crystal & symmetry & case & measured & theory & result \\
\hline
GaAl2PAs2 & I-4m2 & - & - & PET-OMAD-S (machine-learned potential) & lowest optical phonon at the zone centre (negative if imaginary) 75.97 cm⁻¹; mean lattice thermal conductivity at 300 K 26.16 W/(m K); lattice thermal conductivity across the c axis at 300 K 29.67 W/(m K); mean lattice thermal conductivity at 300 K with a single isotope of each element 26.50 W/(m K) \\
zinc-blende ZnS & - & +1.2% equibiaxial strain in (001) & - & SevenNet-0 (machine-learned potential) & lowest optical phonon at the zone centre (negative if imaginary) 228.6 cm⁻¹ \\
diamond cubic tin & - & biaxially strained by +3% in the (001) plane, cell otherwise fixed & - & GFN1-xTB (tight binding) & lowest optical phonon at the zone centre (negative if imaginary) 197.7 cm⁻¹ \\
Hf2NbCN2 & P3m1 & - & - & PET-OMat-S (machine-learned potential) & lowest optical phonon at the zone centre (negative if imaginary) 92.89 cm⁻¹ \\
AlB2-type NbB2 & P6/mmm & -1% uniaxial strain along [11-20] & unstrained NbB2 (P6/mmm): electron–phonon coupling constant 0.36 (polycrystal, by McMillan's formula, McMillan formula from calorimetric Tc and Debye temperature) & PBEsol & lowest optical phonon at the zone centre (negative if imaginary) 427.9 cm⁻¹; electron-phonon coupling constant λ 0.681; electrons' mean free path at 300 K 7.712 nm \\
InP (indium(III) phosphide) & - & under uniaxial strain of -1.5% in the [001] direction & unstrained InP (F-43m): thermal conductivity 68 W/(m K) (300 K, handbook value); unstrained InP (cubic, F-43m): thermal conductivity 70 W/(m K) & PBEsol & lowest optical phonon at the zone centre (negative if imaginary) 295.2 cm⁻¹; mean lattice thermal conductivity at 300 K 62.69 W/(m K); lattice thermal conductivity across the c axis at 300 K 63.06 W/(m K); lattice thermal conductivity along the c axis at 300 K 61.95 W/(m K); mean lattice thermal conductivity at 300 K with a single isotope of each element 63.34 W/(m K) \\
antifluorite magnesium stannide & Fm-3m & +1.5% equibiaxial strain in (001) & - & r2SCAN & lowest optical phonon at the zone centre (negative if imaginary) 185.6 cm⁻¹ \\
NbVMo & I4mm & - & - & r2SCAN & lowest optical phonon at the zone centre (negative if imaginary) 190.0 cm⁻¹ \\